DFT results

Compound & Space group & Case & Theory & Remark & Result & observed \\
\hline
Ge2O8TaY & I-4m2, No. 119 & in the unit cell of YSi2TaO8 & GGA-PBE & - & average nearest-neighbor distance 1.792 Å; ⟨dNN⟩ (Ge site, 4-fold coordination) 1.727 Å & - \\
NaFeO2 (sodium ferrite) & C2/m, No. 12 & ε_biax = +1% in the (100) plane & SCAN & - & magnetic moment per atom 0.00 μB per atom & unstrained NaFeO2 (R-3m): saturation moment per atom 1.25 μB (in a saturating field, pulsed-field magnetization to 25 T) \\
MgAl2H8 (magnesium aluminum hydride) & - & free-standing 2D crystal, biaxially strained in plane by +1% & LAK & - & E_vac − E_CBM 2.86 eV & - \\
ordered Mn3Sn0.5Ge0.5 & P4/mmm, No. 123 & uniaxial strain ε = +1.5% along [100] & SevenNet-l3i5 (machine-learned potential) & not the ground state & energy relative to the unstrained structure 1.318 meV/atom; uniaxial stress (tension positive) 2.029 GPa & - \\
CdF4Pb & P4/mmm, No. 123 & - & GGA-PBE & - & calculated min. direct gap 3.544 eV & - \\
ordered Al0.5In1.5O3 & R3, No. 146 & ε_biax = -3% in the (10-10) plane & GGA-PBE & - & cell volume per atom 11.6 A^3/atom & - \\
Ag5F13Ti2 & C2/m, No. 12 & ε_biax = +1% in the (001) plane & GGA-PBEsol & - & me* 0.86 m₀ & - \\
YbMn2SbBi & P3m1 & +1.6% uniaxial strain along [0001] & GGA-PBEsol & 4f moments left out & magnetic moment per atom 0.00 μB per atom & - \\